DFT results

| formula | symmetry | case | method | remark | result | measured |
|---|---|---|---|---|---|---|
| SnGe | R-3m | +2% biaxial strain in the (0001) plane | r2SCAN | - | volume per atom 30 Å³ per atom | - |
| Li6SbAs | P4/mmm | 1 + 1 superlattice | rMS-RPBEl | - | heat of formation -0.6 eV atom⁻¹ | - |
| CsAuHgTe2 | Cmme | - | PBEsol | - | heat of formation -0.4 eV atom⁻¹ | - |
| zinc-blende GaN | - | +1.5% uniaxial strain along [111] | MS-B86bl | - | volume per atom 12 Å³ per atom | unstrained GaN (P63mc): volume = 11.52 Å³/atom (diffraction) |
| HgCd3STe3 | R3m | - | Stillinger-Weber (force field) | without LO-TO splitting | highest optical phonon frequency at Γ 334 cm-1 | - |
| Ti2InZn | P4/mmm | - | PET-OMat-S (machine-learned potential) | - | incompressibility 98 GPa | - |
| NaCaClBr2 | Cmcm | - | PET-OMat-S (machine-learned potential) | - | GH 6.07 GPa; E_Hill 16.43 GPa; maximum zone-centre vibrational frequency of the computational cell 223.7 cm-1; Voigt-Reuss-Hill Poisson ratio ν_VRH 0.353; longitudinal wave speed cL in a polycrystal 3.001 km s⁻¹; transverse sound velocity vt of the polycrystalline aggregate 1.431 km s⁻¹ | - |
| MgZr2Zn | P4mm | - | vdW-DF2 | - | heat of formation -0.1 eV atom⁻¹ | - |
| Pt | - | +1% uniaxial strain along [001] | SCAN | - | volume per atom 15 Å³ per atom | unstrained Pt (Fm-3m): volume = 15.08 Å³/atom (diffraction) |
| V2Nb4C3 | P-3m1 | - | vdW-DF3-opt1 | doubtful | mean density of states in a window of roughly ±0.2 eV centred on EF 0.532 states/eV per atom | - |
| VSi2I6 | C2/m | - | r2SCAN+rVV10 | - | density ρ 4.786 g/cm3; mean nearest-neighbour (NN) spacing 2.891 angstrom; cell parameter a 15.37 angstrom; unit-cell parameter b 4.129 angstrom; unit-cell edge length c 9.865 angstrom; interaxial angle β in the conventional cell 105.7 deg | - |
| Zn4Hg2Se4TeS | Cm | - | PBEsol | - | incompressibility 56 GPa | - |